{"formula": "wurtzite BeO", "xc": "HSE06@PBE", "theoretical band gap Eg [eV]": 9.29, "experiment": "band gap 10.6 eV (wurtzite)"}